DFT results

Task: estimate the LDA result for a free-standing 2D crystal of STeW [P63mc] (2 layers) (remark: doubtful).
Answer: E_vac − E_CBM 3.32 eV

Q: What does PBE give for wolframite-type MgO4W(010) [P2/c] (11.5 Å film)?
A: The E_vac − E_CBM is 3.47 eV.

As measured, SiO2 (amorphous) has an electron affinity of 0.9 eV (298 K).
Task: estimate the PBE+D4 result for the (110) surface of orthorhombic tridymite (SiO2) [C2221] (4.4 Å film).
Answer: E_vac − E_CBM 2.54 eV

Q: What does PBE+D4 give for a free-standing 2D crystal of GaInSe2 (remark: doubtful)?
A: The E_vac − E_CBM is 4.31 eV.

Q: What does HSE06 give for Al4AsP2Sb(010) [Cm] (4.1 Å film)?
A: The E_vac − E_CBM is 3.47 eV.

Task: estimate the HSE06@PBE result for phenacite-type Ge3N4(0001) (4.6 Å film).
Answer: E_vac − E_CBM 5.46 eV

Experiment gives the (110) surface of SZn (F-43m) an electron affinity of 3.8 eV ((110) face, photoemission ionisation energy minus band gap).
Task: estimate the PBEsol result for zinc-blende SZn(110) (9.5 Å film).
Answer: E_vac − E_CBM 3.64 eV

Task: estimate the PBEsol+D3(BJ) result for a free-standing 2D crystal of SSe2Sn2Te [Pm] (1 layer) (remark: doubtful).
Answer: E_vac − E_CBM 5.32 eV

Q: What does PBEsol give for a free-standing 2D crystal of Al4GaInSe6 (remark: doubtful)?
A: The E_vac − E_CBM is 3.92 eV.

Task: estimate the PBE result for CdMgO2(110) [P4/mmm] (4.6 Å film).
Answer: E_vac − E_CBM 3.82 eV

Task: estimate the PBE+D3 result for BaCO3(001) [Pnma] (13.3 Å film).
Answer: E_vac − E_CBM 0.44 eV

As measured, SeSn (orthorhombic (GeS-type, Pnma)) has an electron affinity of 4.03 eV ((100) face, photoemission plus optical absorption).
Task: estimate the HSE06@PBE result for a free-standing 2D crystal of α-SeSn [Pnma] (3 layers).
Answer: E_vac − E_CBM 3.44 eV

Q: What does PBEsol give for the (100) surface of SnSiO4 [Pmn21] (5.9 Å film)?
A: The E_vac − E_CBM is 6.15 eV.

Task: estimate the r2SCAN result for As2Ga5P3(100) [I-4m2] (7.9 Å film).
Answer: E_vac − E_CBM 4.00 eV

Q: What does LDA give for a free-standing 2D crystal of InSSbSeTe (remark: doubtful)?
A: The E_vac − E_CBM is 5.33 eV.

Q: What does PBEsol give for AlGa2P2Sb(11-20) [P3m1] (8.1 Å film)?
A: The E_vac − E_CBM is 4.14 eV.

Experimentally, CsI (Pm-3m) has an electron affinity of 0.1 eV.
Q: What does r2SCAN give for CsI(001) [Fm-3m] (7.6 Å film)?
A: The E_vac − E_CBM is 0.99 eV.

Task: estimate the HSE06@PBE result for the (10-10) surface of CsRbCl2 [P-3m1] (4.0 Å film).
Answer: E_vac − E_CBM 1.32 eV

Q: What does PBEsol give for AlBaHSi(11-20) [P3m1] (10.8 Å film)?
A: The E_vac − E_CBM is 3.29 eV.

Q: What does PBEsol give for antifluorite GeMg2(111) (14.7 Å film)?
A: The E_vac − E_CBM is 2.93 eV.

Experimentally, CdS (P63mc) has an electron affinity of 4.8 eV (single crystal, photoemission).
Task: estimate the HSE06 result for the (110) surface of rock-salt CdS [Fm-3m] (9.5 Å film).
Answer: E_vac − E_CBM 4.95 eV

In experiments on the (110) surface of AsGa (F-43m), the electron affinity is 4.07 eV (single crystal, (110) face, photoelectric threshold minus gap).
Q: What does HSE06@PBE give for zinc-blende AsGa(110) (10.2 Å film)?
A: The E_vac − E_CBM is 3.88 eV.

Task: estimate the PBEsol result for AlInN2(110) [I-42d] (5.0 Å film).
Answer: E_vac − E_CBM 4.39 eV

Measurements on CSi (4H, P63mc) find an electron affinity of 3.2 eV.
Q: What does PBEsol give for CSi(10-10) [P63/mmc] (4.9 Å film)?
A: The E_vac − E_CBM is 5.78 eV.

Q: What does rev-vdW-DF2 give for a sheet of GeAsSe [Pnna] (2 layers)?
A: The E_vac − E_CBM is 4.15 eV.

Task: estimate the HSE06@PBE result for AlGa2P3(11-20) [P3m1] (7.7 Å film).
Answer: E_vac − E_CBM 4.01 eV

Q: What does PBEsol give for CaAl2Si2-type As2BaCd2(10-11) (6.9 Å film)?
A: The E_vac − E_CBM is 3.63 eV.

Q: What does LDA give for the (11-20) surface of La2GaAlO6 [R-3] (5.4 Å film)?
A: The E_vac − E_CBM is 2.90 eV.

Q: What does PBE give for the (11-20) surface of InGaAlP3 [P3m1] (5.9 Å film)?
A: The E_vac − E_CBM is 4.80 eV.

Task: estimate the PBE+D3(BJ) result for a sheet of Sb4SeTe5 [P2/m] (2 layers).
Answer: E_vac − E_CBM 4.34 eV

Q: What does r2SCAN give for a neutral selenium vacancy (V_Se) in a sheet of SeTeW (36-atom cell)?
A: The E_vac − E_CBM is 3.76 eV.

Task: estimate the LAK result for a (110) film of GaN (about 8 Å thick, with Al for the outermost Ga).
Answer: E_vac − E_CBM 3.63 eV